Calculated properties

titanium bismuth antimonide Ti₂BiSb₃ (Fmm2), (001) biaxial strain, ε = +0.5% by DFT-HSE06 => calculated band-gap energy 0.00 eV
tin titanium oxide Sn₂TiO₄ (P4₂/mbc), +3% axial strain in the [110] direction by PET-OMAD-S (machine-learned potential) => mean atomic volume 15.4 Å³ per atom
MnP-type nickel monosilicide, +4.5% shear, axes [001] and [010] by DFT-PBEsol => calculated band-gap energy 0.00 eV; vs experimental value: unstrained NiSi (Pnma): band gap = 0 eV (a metal, no gap)
titanium niobium antimonide Ti₂NbSb (Ama2) by DFT-r2SCAN => formation enthalpy -0.41 eV/atom
BaAg₂ intermetallic (P6/mmm) by PET-OMAD-S (machine-learned potential) => wavenumber of the lowest-lying optical phonon at the Brillouin zone centre (negative if imaginary) 69.31 1/cm
titanium(III) nitride (P6̄m2) by DFT (LDA) (remark: doubtful: it includes the strain energy of another functional's geometry) => formation enthalpy -1.76 eV/atom; vs experimental value: TiN (NaCl type, Fm-3m): formation enthalpy = -336.6 kJ/mol
zirconium tin telluride ZrSnTe₄ (Cmc2₁) by B1WC => calculated band-gap energy 0.88 eV
tantalum(IV) oxide (I4₁/a) by r²SCAN+SOC => mean atomic volume 11.7 Å³ per atom; vs experimental value: volume = 11.31 Å³/atom (diffraction)
Sc4SSeTe4 (Cm) by rVV10 => calculated band-gap energy 0.62 eV
barium copper hafnium sulfide Ba₂Cu₂HfS₅ (C2/m) by PET-MAD-S 1.6 (machine-learned potential) => mean atomic volume 22.2 Å³ per atom
Pt₅Ag intermetallic (P4/mmm), (100) biaxial strain, ε = +0.8% by EAM (force field) => mean atomic volume 15.3 Å³ per atom
aluminium antimonide (P6₃/mmc) by PET-OMAD-S (machine-learned potential) => mean atomic volume 23.1 Å³ per atom; vs experimental value: AlSb (F-43m): volume = 28.86 Å³/atom (diffraction)
bismuth sulphide (R3̄c) by DFT-PBEsol => G_Hill 11.05 GPa, Young's modulus (Voigt–Reuss–Hill average) 31.05 GPa, second-order elastic constant C11 67.20 GPa, second-order elastic constant C12 51.96 GPa, second-order elastic constant C13 47.30 GPa; vs experimental value: Bi2S3 (Pnma): Young's modulus = 41.5 GPa
sodium tin tribromide (P1), Cm configuration, 14% heteroatomic pairs by PET-MAD-S 1.6 (machine-learned potential) (remark: doubtful: it includes the strain energy of another functional's geometry) => relative energy vs. Cmc21 ordering 3.869 meV per atom
TaCo2Al (Fm-3m), +0.5% biaxial strain in the (001) plane by PBEsol+SOC => electronic DOS in a window of about ±0.2 eV centered on the Fermi energy 0.472 states/eV per atom, largest on-site spin moment 0.965 Bohr magnetons, maximum absolute local orbital moment 0.055 Bohr magnetons; vs experimental value: unstrained TaCo2Al (Fm-3m): ordered moment = 0.75 μB (for Co)
C40 tungsten silicide, -1% axial strain in the [0001] direction by vdW-DF3-opt1 => mean atomic volume 13.5 Å³ per atom; vs experimental value: unstrained WSi2 (I4/mmm): volume = 13.48 Å³/atom (diffraction)